Computed values

compound & symmetry & case & functional & result & experiment \\
\hline
orthorhombic As2 Bi3 Ga3 In2 & Imm2, #44 & - & r²SCAN & cell length a 4.404 Å; unit-cell edge length b 4.415 Å; length of lattice vector c 31.39 Å; density 6.615 g/cm³; average nearest-neighbor distance 2.667 Å; shortest In–neighbor distance in the first coordination shell 2.671 Å & - \\
orthorhombic Al1 C2 Ga1 Nb6 & Amm2, #38 & - & r²SCAN & cell length a 8.468 Å; unit-cell edge length b 3.264 Å; length of lattice vector c 10.81 Å; density 7.539 g/cm³; average nearest-neighbor distance 2.289 Å; shortest Nb–neighbor distance in the first coordination shell 2.178 Å & - \\
Cs2HgF6 & Fm-3m & - & r²SCAN & cell length a 9.075 Å; density 5.157 g/cm³; average nearest-neighbor distance 2.345 Å & - \\
B2PAs & P3m1 & +2.4% biaxial strain in the (0001) plane & GGA-PBEsol & cell length a 3.351 Å; length of lattice vector c 5.409 Å; density 4.026 g/cm³; average nearest-neighbor distance 2.010 Å; shortest B–neighbor distance in the first coordination shell 1.972 Å; longest B–X distance (X = first-shell neighbor) 2.095 Å & - \\
orthorhombic N6 Ta1 Ti1 Zr4 & Amm2, #38 & +2% (100) biaxial strain & r²SCAN & cell length a 5.392 Å; unit-cell edge length b 3.172 Å; length of lattice vector c 16.48 Å; density 7.985 g/cm³; average nearest-neighbor distance 2.241 Å; shortest Ti–neighbor distance in the first coordination shell 2.234 Å & - \\
monoclinic Cu1 Ge1 P3 Si1 & Cm, #8 & -2.25% (100) biaxial strain & r²SCAN & cell length a 6.568 Å; unit-cell edge length b 10.96 Å; length of lattice vector c 6.314 Å; density 3.977 g/cm³; average nearest-neighbor distance 2.220 Å; shortest Ge–neighbor distance in the first coordination shell 2.250 Å & - \\
monoclinic In1 N8 Sc1 Y6 & P2/m, #10 & -0.5% (100) biaxial strain & r²SCAN & cell length a 5.945 Å; unit-cell edge length b 3.399 Å; length of lattice vector c 11.18 Å; density 6.005 g/cm³; average nearest-neighbor distance 2.384 Å; shortest Sc–neighbor distance in the first coordination shell 2.323 Å & - \\
monoclinic C1 Cl1 La1 N2 & P2_1/m, #11 & - & GGA-PBEsol & cell length a 5.308 Å; unit-cell edge length b 3.985 Å; length of lattice vector c 7.464 Å; density 4.589 g/cm³; average nearest-neighbor distance 1.844 Å; angle between the a and c axes of the conventional cell 100.7 degrees & a = 5.33, b = 4.03, c = 7.545 Å (single crystal, 293 K, single-crystal X-ray diffraction, on the paper's own axes) \\
CsAlTe2 & Immm & at 8 GPa & HSE06 & cell length a 6.080 Å; unit-cell edge length b 7.410 Å; length of lattice vector c 10.96 Å; density 5.583 g/cm³; average nearest-neighbor distance 2.768 Å; shortest Cs–neighbor distance in the first coordination shell 3.438 Å & - \\
tetragonal Ga4 Sc1 Ta2 & I4/mmm, #139 & - & r²SCAN & cell length a 6.599 Å; length of lattice vector c 5.497 Å; density 9.513 g/cm³; average nearest-neighbor distance 2.684 Å & - \\
tetragonal Ir3 Mn1 & I4/mmm, #139 & ferromagnetic alignment & GGA-PBEsol & cell length a 3.774 Å; length of lattice vector c 7.557 Å; density 19.49 g/cm³; average nearest-neighbor distance 2.669 Å & - \\
orthorhombic C2 Hf1 N2 Ti3 & Pmmm, #47 & +1% (001) biaxial strain & r²SCAN & cell length a 3.130 Å; unit-cell edge length b 4.386 Å; length of lattice vector c 6.179 Å; density 7.323 g/cm³; average nearest-neighbor distance 2.165 Å; shortest C–neighbor distance in the first coordination shell 2.161 Å & - \\